fluorite-type CoSi$_{2}$ in No. 225 / vdW-DF3-opt2 / unit cell dimension a: 5.342 Å [measured: a = 5.365 Å (cubic)]
ErPt$_{2}$ in No. 227 / HSE06+D3 / unit cell dimension a: 7.483 Å [measured: a = 7.575 Å (diffraction)]
Magnéli phase O$_{29}$W$_{10}$ / MS2 / unit cell dimension a: 12.137 Å / unit-cell parameter b: 3.774 Å / c: 23.603 Å / angle β between lattice vectors a and c: 94.91 ° [measured: a = 12.08, b = 3.782, c = 23.62 Å (polycrystal, powder X-ray diffraction, on the paper's own axes)]
half-Heusler BiLaPd / SCAN / unit cell dimension a: 6.888 Å [measured: a = 6.82 Å]